EuPdTl2 (Cmcm): theory against experiment

Volume. Measurements give 24.55 Å³/atom (diffraction). Calculations give 24.92 Å³/atom with r²SCAN and 25.75 Å³/atom with GGA-PBE.